DFT results

Formula; Symmetry; System; Functional; Result; experiment
NaGe3P3; Pmc2_1; -; DFT-LDA; "lattice constant a 3.585 Å; lattice parameter b 8.177 Å; cell parameter along the c axis 10.194 Å"; a = 3.628, b = 8.407, c = 10.332 Å (93 K, diffraction, on the paper's own axes)
langbeinite-type thallium cadmium sulfate; -; -; RPBE; E_form -1.20 eV/atom; -
rocksalt europium sulfide; Fm-3m; -; revPBE+D3; E_form -2.32 eV/atom; formation enthalpy = -106.7 kcal/mol (298 K)
zabuyelite (lithium carbonate); C2/c; -; HSE06+D3; electronic dielectric constant 2.31; -
KCN; Pmmn; -; hybrid DFT (HSE06); calculated minimum direct band gap 7.20 eV; -
ytterbium arsenide; Fm-3m; -; rev-vdW-DF2; "aggregate shear modulus 32.1 GPa; Young's modulus (isotropic average) 82.3 GPa; ν (polycrystalline) 0.280; C11 157 GPa; C12 14.9 GPa; C13 14.9 GPa"; C11 = 250.5 GPa (NaCl structure, single crystal, Brillouin scattering), C12 = 147.8 GPa (NaCl structure, single crystal, Brillouin scattering)
3R-zirconium dichloride; R3m; -; HSE06+D3; "lattice constant a 3.345 Å; cell parameter along the c axis 18.903 Å"; a = 3.38 Å (3-layer polytype)
CuLa3O2S3; Pnma; -; r2SCAN+rVV10; E_form -2.73 eV/atom; -
C15 Pt2Pr; -; -; rVV10; volume per atom 20.7 Å^3/atom; volume = 19.09 Å³/atom (diffraction)
Au2Nb; P6/mmm; -; MACE-MPA-0 (a learned potential that was trained on PBE), at its own relaxed structure and not DFT's; E_form -0.12 eV/atom; -
Ba3GeS5; Pnma; -; DFT (r2SCAN); "lattice constant a 12.107 Å; lattice parameter b 9.595 Å; cell parameter along the c axis 8.673 Å"; a = 12.053, b = 9.55, c = 8.598 Å (296 K, diffraction, on the paper's own axes)
tellurium tetraiodide; I4_1/amd; -; r2SCANh; volume per atom 46.0 Å^3/atom; -
orthorhombic perovskite OsNaO3; -; -; hybrid DFT (HSE06); volume per atom 10.8 Å^3/atom; -
tetragonal silver indium selenide; -; -; PBE0; calculated E_gap 1.56 eV; band gap = 1.23 eV (chalcopyrite, 200 K, optical absorption)
Cu2BaGeS4; P3_121; -; BLYP; E_form -0.86 eV/atom; -
perovskite TiYO3; -; -; BEEF-vdW; bulk modulus K 175 GPa; bulk modulus = 163 GPa (orthorhombic perovskite (GdFeO3 type), 295 K, synchrotron powder XRD in diamond-anvil cell)
hydrogen trititanate; C2/m; at the r2SCAN+rVV10 geometry; LC-ωPBE; calculated minimum direct band gap 10.40 eV; Ti3O5(OH)2 (layered trititanate, C2/m): band gap = 3.65 eV (nanostructure, UV-vis diffuse reflectance)
CsCl-type cesium bromide; -; -; optB86b-vdW; "aggregate shear modulus 10.6 GPa; Young's modulus (isotropic average) 26.4 GPa; ν (polycrystalline) 0.241; C11 32.3 GPa; C12 9.3 GPa; C13 9.3 GPa"; shear modulus = 8.8 GPa (cubic, polycrystal, 293 K), Young's modulus = 22 GPa, Poisson's ratio = 0.26 (cubic, polycrystal, 293 K), C11 = 30.63 GPa (CsCl type, single crystal, 298 K, adiabatic), C12 = 8.4 GPa (single crystal, 293 K, ultrasonic)
NaBrO3; P213; -; revPBE; lattice constant a 7.031 Å; a = 6.72 Å (G0_1 (NaClO3 type), diffraction)
IrZr; Pm-3m; -; DFT (r2SCAN); E_form -0.84 eV/atom; -
CsSbS2; P2_1/c; at the r2SCAN+rVV10 geometry; r2SCANh; calculated minimum direct band gap 2.87 eV; -
In5RhCe; P4/mmm; -; PBE+D3; "lattice constant a 4.647 Å; cell parameter along the c axis 7.472 Å"; a = 4.652, c = 7.542 Å (x-ray diffraction)
Ru2TiSi; Fm-3m; -; r2SCAN+rVV10; volume per atom 13.2 Å^3/atom; -
chalcocyanite (copper sulfate); -; -; BEEF-vdW; E_form -1.01 eV/atom; formation enthalpy = -184.36 kcal/mol (chalcocyanite)